DFT results

HSE06 run on SrHN (space group Pnma, No. 62) finished: calculated Eg^dir = 3.174 eV
vdW-DF3-opt2 run on Rb6OTe2 (space group P-3m1, No. 164) finished: calculated E_gap = 1.32 eV
PBEsol run on La2S3 (space group R-3c, No. 167) finished: volume = 28.6 Å³/atom; vs measured: La2S3 (Pnma): volume = 25.78 Å³/atom (diffraction)
PET-OMat-S (machine-learned potential) run on Al2ZnCo3 (space group P4/mmm, No. 123) finished: lowest zone-center optical phonon frequency (negative if imaginary) = 153.1 cm^-1
N12 run on ZnO (space group R3m, No. 160) finished: lowest zone-center optical phonon frequency (negative if imaginary) = 21.14 cm^-1
rVV10 run on Sn2O3 (space group C2/m, No. 12), (001) in-plane biaxial strain of +2% finished: strain energy = 4.338 meV atom⁻¹, direction-averaged in-plane stress σip (positive for tension) = 2.088 GPa
MACE-MPA-0 (machine-learned potential) run on Pd3Sc2Mg (space group P4/mmm, No. 123) (remark: without LO-TO splitting) finished: highest phonon wavenumber at q = 0 (without LO–TO splitting) = 267 cm^-1
PBEsol run on VAl2AsO8 (space group F-43m, No. 216) finished: average electronic part of the relative permittivity = 3.923, polarization-averaged long-wavelength refractive index = 1.981, optical birefringence (extraordinary minus ordinary) = 0.000
LDA run on LaAuO2 (space group R-3m) finished: ΔEf = -2.43 eV per atom
PBEsol run on AgScO2 (space group P63/mmc, No. 194), at a pressure of 12 GPa finished: lowest zone-center optical phonon frequency (negative if imaginary) = -26.89 cm^-1
HSE06 run on ZrScMg (space group P4/nmm, No. 129) finished: volume = 23.6 Å³/atom
r2SCAN run on GaNaS2 (space group P-3m1, No. 164) finished: density ρ = 3.525 g cm⁻³, mean nearest-neighbour distance = 2.570 Å, lattice parameter a = 3.593 Å, c-axis lattice parameter = 6.608 Å, mean Ga-site bond distance (CN = 6) = 2.478 Å